DFT results

compound, space group, experiment, theory, remark, result
CsCl-type cesium iodide, -, volume = 47.62 Å³/atom (diffraction), optB88-vdW, -, volume per atom 47.0 Å3/atom
RbBa2P5O15, #7, -, DFT-HSE06, -, calculated minimum direct band gap 7.13 eV
Ce6Si4S17, #2, -, DFT-PBEsol, -, unit-cell parameter a 8.812 Å; b-axis lattice constant 9.901 Å; cell length c 14.152 Å; interaxial angle alpha 81.99 degrees; β 86.83 degrees; unit-cell parameter γ 89.57 degrees
aluminum nitride, -, bulk modulus = 207.9 GPa (hexagonal), SCAN, -, bulk elastic modulus 214 GPa
zinc-blende InAs, F-43m, Debye temperature = 249 K (bulk value), HSEsol, -, Debye temperature θD 257 K
zinc cobaltite, #227, -, BLYP, the highest of several, wavenumber of the LO mode at the zone centre 614 cm^-1
MnAl2O4 spinel, Fd-3m, "bulk modulus = 200 GPa (single crystal, Brillouin scattering)", revTPSS, -, bulk elastic modulus 190 GPa
iron trigallide, #136, volume = 16.12 Å³/atom (diffraction), r2SCANh, -, volume per atom 15.3 Å3/atom
θ-Fe4Al13, C2/m, -, rev-vdW-DF2, -, net magnetization 0.00 Bohr magnetons per atom
Heusler Co2MnSi, #225, "formation enthalpy = -169 kJ/mol, or -0.439 eV per atom (at 298 K, by direct synthesis calorimetry)", PBE0, -, E_f -0.35 eV per atom
lithium perchlorate, #62, formation enthalpy = -368.6 kJ/mol, "BEEF-vdW, with its ensemble's spread", -, E_f -0.53 eV per atom
cubic pyrochlore Cd2Re2O7, -, "a = 10.226 Å (Ca2Nb2O7 type, 298 K)", HSE06+D3, -, unit-cell parameter a 10.149 Å